Crystal; Space group; Case; Method; Remark; Result; experimental value
Ga₂PAs; R3m; -; PET-OMat-S+D3(BJ) (machine-learned potential); -; enthalpy of formation -0.34 eV atom⁻¹; -
GaAlP₂; R3m; -; PBE+D3; -; harmonic average of the effective mass of holes over crystal directions 0.268 m_e; -
ZrSi₅N₈; I-4; -; PBE0@PBE; -; computed minimum direct band gap 5.493 eV; -
Ti₃IrSi₄; Pm; uniaxial strain ε = -3% along [001]; PBE; -; electronic DOS in a window of about ±0.2 eV centered on the Fermi energy 0.538 states/eV per atom; -
Si₅C₃Ge₂; I-4m2; uniaxial strain ε = +1.2% along [001]; PBE; -; "electronic DOS in a window of about ±0.2 eV centered on the Fermi energy 0.211 states/eV per atom; longitudinal stress in uniaxial tension (+) or compression (−) 1.981 GPa"; -
Zr₃GeO₈; Immm; uniaxial strain ε = -2% along [010]; PBE; -; volume 12.1 Å³ per atom; unstrained Zr3GeO8 (I-42m): volume = 10.91 Å³/atom (diffraction)
PdGe; P63/mmc; started as wurtzite; PBEsol; doubtful; "electronic DOS in a window of about ±0.2 eV centered on the Fermi energy 0.582 states/eV per atom; ⟨vF⟩ 6.528 10⁵ m/s"; -
MgZn₃O₄; P3m1; (10-10)-plane biaxial strain: -2.25%, cell clamped out of plane; PBE; -; "harmonic average of the effective mass of holes over crystal directions 0.842 m_e; energy relative to the unstrained structure 11.81 meV/atom; mean biaxial stress (tension positive) -6.796 GPa"; -
PdSb; F-43m; -; PET-OMat-S (machine-learned potential); -; relative total energy (P63/mmc phase taken as zero) 354.7 meV/atom; -
Mo₂S₃Se; P3m1; -; GFN1-xTB (tight binding); doubtful: it relaxed to a cell whose proportions differ from the given one's by over 8%; "stiffness matrix element C33 78.55 GPa; stiffness matrix element C44 6.76 GPa; VRH Poisson's ratio 0.298"; -
Cr3Si-type V₃Ge; -; uniaxial strain ε = +1.5% along [001]; LDA; -; electronic DOS in a window of about ±0.2 eV centered on the Fermi energy 1.447 states/eV per atom; -
RbBi2; Fd-3m; -; r2SCAN; doubtful: it includes the strain energy of another functional's geometry; enthalpy of formation -0.33 eV atom⁻¹; -
InB₅N₃P₃; Amm2; -; r²SCAN+D3(BJ); -; "crystal density 2.744 g/cm^3; mean nearest-neighbor separation 1.644 angstrom; lattice parameter a 6.270 angstrom; lattice constant b 2.576 angstrom; cell length c 22.76 angstrom; average distance from the In site to its first coordination shell 2.264 angstrom"; -
HfZrO₄; P-4m2; (001)-plane biaxial strain: -3%, cell clamped out of plane; HSE06@PBE; -; computed band gap 6.23 eV; -
KGaCuAs₂; P-4m2; -; LDA; -; "crystal density 4.479 g/cm^3; mean nearest-neighbor separation 2.603 angstrom; lattice parameter a 3.843 angstrom; cell length c 8.088 angstrom; average nearest-neighbor distance at the 4-coordinate K site 3.151 angstrom"; -
ScVBr₆; P-31m; -; PBE+D3(BJ); -; enthalpy of formation -1.48 eV atom⁻¹; -
Ag₂Ta₈O₂₁; C2/m; -; HSE06@PBE; -; computed band gap 4.24 eV; -
WMo₃Se₅Te₃; P3m1; -; PBE; doubtful: the gap is so narrow that the bands may be inverted; CBM effective mass 0.75 m_e; -
LaCuOSe; P4/nmm; under biaxial strain of +2% in the (001) plane; HSE03; -; computed band gap 2.45 eV; unstrained LaCuOSe (tetragonal, P4/nmm): band gap = 2.82 eV (direct)
MgHg₃Sn₂Se₈; C2; lattice parameters set to MgHg₃Ge₂Se₈ values; PBE; -; "mean nearest-neighbor separation 2.598 angstrom; average nearest-neighbor distance at the 4-coordinate Sn site 2.571 angstrom"; -
TiWAl₂Co₂; Pm; -; WC; -; electronic DOS in a window of about ±0.4 eV centered on the Fermi energy 1.065 states/eV per atom; -
Si₃Sn; P-4m2; under biaxial strain of -0.8% in the (001) plane; r2SCAN; -; computed band gap 0.29 eV; -
MgCoO₂; P4/mmm; -; PBEsol; -; "lattice parameter a 3.674 angstrom; cell length c 2.827 angstrom; crystal density 5.015 g/cm^3; mean nearest-neighbor separation 1.957 angstrom"; -
Sn₆O; P-31m; -; SevenNet-0 (machine-learned potential); -; enthalpy of formation -0.20 eV atom⁻¹; -